Calculated properties

WSi in Pm$\bar{3}$m, #221 / PET-OMAD-S (machine-learned potential) / volume per atom: 13.9 A^3/atom
rock-salt YAs in Fm-3m / DFT (PBEsol) / D(E) averaged from about 0.4 eV below to about 0.4 eV above E$_F$: 0.123 states/eV per atom / Hill shear modulus: 54.21 GPa / VRH-averaged elastic modulus E: 133.5 GPa / C$_{11}$: 200.0 GPa / C$_{12}$: 24.40 GPa / C$_{44}$: 38.84 GPa
yttrium tantalate (YTaO$_4$) in I4$_1$/amd, #141 / mBJ / m$_h$* (harmonic average over directions): 2.463 m₀
Mo$_3$ZrN$_4$ in P$\bar{6}$m2, #187 / DFT (PBEsol) / D(E) averaged from about 0.2 eV below to about 0.2 eV above E$_F$: 0.437 states/eV per atom / Hill shear modulus: 136.3 GPa / VRH-averaged elastic modulus E: 359.8 GPa / C$_{12}$: 230.0 GPa / C$_{13}$: 222.8 GPa / C$_{33}$: 545.1 GPa
rutile SnO2 in P42/mnm, -4.5% biaxial strain in the (001) plane, other dimensions held / rigid-ion Morse (force field) / energy difference ΔE with respect to the unstrained lattice: 84.25 meV per atom / average in-plane stress (σ$_{xx}$ + σ$_{yy}$)/2 (tensile > 0): -27.95 GPa
hexagonal close-packed titanium, under biaxial strain of +0.8% in the (0001) plane / PET-MAD-S 1.6 (machine-learned potential) / volume per atom: 17.6 A^3/atom [measured: unstrained Ti (P63/mmc): volume = 17.66 Å³/atom (diffraction)]
calcium oxide (CaO), +1.5% [001] uniaxial strain / rigid-ion Morse (force field) / volume per atom: 13.8 A^3/atom [measured: unstrained CaO (Fm-3m): volume = 13.94 Å³/atom (298 K, diffraction)]
AlB2-type NbB2 in P6/mmm / DFT (PBEsol) (remark: doubtful) / resistivity ρ at 300 K: 8.6 μΩ·cm [measured: resistivity = 32 μΩ cm (hexagonal)]